crystal & symmetry & system & method & result & experiment \\
\hline
ZrSnSSe3 & Cm & - & PBE+D3(BJ) & mean interlayer spacing ⟨d⟩ 5.987 angstrom & - \\
CoFe (001) surface & Imma, orthorhombic & 15.9 Å film & DFT (PBEsol) & mean nearest-neighbor separation 2.397 angstrom; film thickness measured between the outermost atomic centers 13.95 angstrom; minimum interatomic distance 2.340 angstrom & - \\
W$_2$S$_3$Se & P3m1, trigonal & neutral interstitial fluorine atom ($\mathrm{F_{i}}$), 24-atom cell & PBE+D3(BJ) & maximum host-atom displacement 0.961 angstrom & - \\
CoCu (11-20) surface & P-6m2, hexagonal & 5.0 Å film & vdW-DF-cx & net spin moment 0.86 μB per atom & - \\
In$_2$AlPAs$_2$ (010) surface & Imm2, orthorhombic & 18.7 Å film & DFT (r2SCAN) & electron affinity (EA) 3.89 eV & - \\
Zn6P3I2Br & P31m & - & DFT-LDA & direction-averaged hole mass m$_h$ (harmonic mean) 0.246 mₑ; energy of mixing ΔE$_{mix}$ (reference states: Zn$_2$PI and Zn$_2$PBr, both in space group P3m1) -1.893 meV/atom & - \\
α-Ti (0001) surface & - & 6.9 Å film & DFT (PBEsol) & E$_{vac}$ − E$_F$ 4.54 eV & work function = 4.45 eV ((0001) face) \\
romarchite (SnO) & - & two-dimensional crystal, 1 layer & DFT-LDA & ionization potential (IP) 5.48 eV & SnO (P4/nmm): ionisation energy = 4.65 eV (film, p-type, measured in air, photoelectron spectroscopy in air) \\
Ga$_2$SeS & P6$_3$mc, hexagonal & two-dimensional crystal, 3 layers & DFT-LDA & direction-averaged hole mass m$_h$ (harmonic mean) 3.110 mₑ & - \\
Ba4SiGe3O12 & P1 & - & DFT (PBEsol) & energy of mixing ΔE$_{mix}$ (reference states: BaGeO$_3$ and BaSiO$_3$, both in space group P212121) 2.363 meV/atom; direction-averaged hole mass m$_h$ (harmonic mean) 3.555 mₑ & - \\
orthorhombic PdSe$_2$ & Pbca, orthorhombic & neutral interstitial lithium atom ($\mathrm{Li_{i}}$), 24-atom cell, Se-rich & rVV10 & ΔE$_f$ -0.23 eV & - \\
TaW & - & (100) slab, about 11 Å thick, with Mo for the outermost Ta & DFT-LDA & DOS within ~0.2 eV of E$_F$ 1.233 states/eV per atom & - \\